First-principles data

| formula | space group | case | method | remark | result | experiment |
|---|---|---|---|---|---|---|
| TaWS3Te | P3m1 | - | PBE | doubtful: it includes the strain energy of another functional's geometry | formation energy per atom -0.70 eV/atom | - |
| SnSSe | #156 | V_S^0 defect (site 2 of 2), 24 atoms/cell | PBE+D3(BJ) | - | calculated largest gap near E_F 0.287 eV; calculated ε(lowest unoccupied) − ε(highest occupied) 0.287 eV | SnSSe (alloy, P-3m1): band gap 1.59 eV (nanostructure, diffuse reflectance) |
| CrMoC2 | #164 | - | PBEsol | - | lowest optical-branch frequency at the BZ center (negative for an imaginary mode) 250.2 cm-1 | - |
| RuWN | #129 | (100) surface plane, film 4.2 angstroms in thickness | r2SCAN | doubtful: it includes the strain energy of another functional's geometry | surface energy per unit area 2.28 J m-2 | - |
| AuNa2KO2 | #58 | V_K^0 defect, pure-element reservoirs, 24-atom supercell | SevenNet-l3i5 (machine-learned potential) | - | E_f 1.76 eV | - |
| AlInCu2O4 | #12 | (010) surface plane, film 7.7 angstroms in thickness | RPBE | doubtful: it includes the strain energy of another functional's geometry | surface energy per unit area 0.59 J m-2 | - |
| CrNiTe2 | Imm2 | (010) surface, 5.7 Å film | PBE | - | WF 4.68 eV | - |
| Na2ReIBr5 | - | sheet | HSE06 | - | electron affinity (EA) 4.60 eV | - |
| metallic silver | - | film, in (001) orientation,, thickness ~12 Å, Pt replacing the outermost Ag atoms | revPBE | - | WF 5.59 eV | - |
| ZnCd4S3Se2 | #44 | (100) surface plane, film 4.1 angstroms in thickness | HSE06+D3(BJ) | - | electron affinity (EA) 3.39 eV | - |
| NiPtFe | #156 | - | SevenNet-0 (machine-learned potential) | without LO-TO splitting | highest Γ-point phonon frequency 301 cm-1 | - |
| C16 NiZr2 | #140 | - | r2SCAN+rVV10 | - | N(E) within ~0.4 eV of E_F 1.067 states/eV per atom | - |
| GeSi2O6 | #5 | Ga_Ge defect, sublattice concentration 1/4 | PBEsol | - | substitution energy 2.12 eV | - |
| Sc3BiSeTe5 | #8 | - | PBE+D3(BJ) | - | average volume per atom 28.2 Å3/atom | - |
| cesium scandium double molybdate | #164 | - | MACE-MPA-0 (machine-learned potential) | - | average volume per atom 21.5 Å3/atom | - |
| ordered GaP0.5As0.5 | #160 | V_P^0 defect (site 2 of 2), pure-element reservoirs, 32-atom supercell | PBEsol | - | E_f 3.09 eV | - |
| ordered Cd0.5Zn0.5S | #115 | Bi_Cd defect, doped at 1 in 8, biaxially strained by -1.5% in the (001) plane | PBE | - | cell parameter a 3.939 Å; c 5.979 Å; average distance from the dopant site to its 4 nearest neighbors 2.766 Å; relative change in volume per atom 2.128 % | - |
| ordered Si0.5Ge0.5 | #51 | (001) surface plane, 11.2 Å layer with hydrogen surface passivation | HSE06@PBE | - | ionisation energy 5.16 eV | - |
| ordered Al0.75In0.25N | #8 | (010) surface plane, film 4.8 angstroms in thickness | HSE06 | - | electron affinity (EA) 3.67 eV | - |
| magnesium aluminium oxide | #74 | V_Mg^0 defect, pure-element reservoirs, 28-atom supercell | PBEsol | - | E_f 8.78 eV | - |
| Ga3AlK2Rb2H16 | #69 | - | PBEsol | - | average distance between Ga and its 6 nearest neighbours 1.797 Å | - |
| fcc iridium | #225 | (001) surface plane, film 3.8 angstroms in thickness | MACE-MPA-0 (machine-learned potential) | - | surface energy per unit area 2.70 J m-2 | - |
| ordered Si0.5Ge2.5N4 | #6 | Sb_Ge defect (site 3 of 5), sublattice concentration 1/10 | PBEsol | - | calculated largest gap near E_F 1.516 eV; calculated ε(lowest unoccupied) − ε(highest occupied) 0.000 eV | - |
| sulvanite-type Cu3TaSe4 | P-43m | - | PBE | - | formation energy per atom -0.52 eV/atom | - |